First-principles data

FeAsO4 (I4_1md)
functional: r2SCAN meta-GGA
remark: doubtful: the cell isn't fully relaxed
enthalpy of formation: -1.32 eV atom⁻¹
observed: FeAsO4 (P21/c): formation enthalpy -899 kJ/mol (298.15 K, calorimetry)

In4AlAs2P3 (Imm2)
functional: AM05
remark: doubtful: it includes the strain energy of another functional's geometry
enthalpy of formation: -0.25 eV atom⁻¹

Ta4Pt (Fmmm)
functional: DFT (PBEsol)
mean atomic volume: 17.1 Å³/atom

V5Pt (C2/m)
functional: DFT (PBEsol)
calculated E_gap: 0.00 eV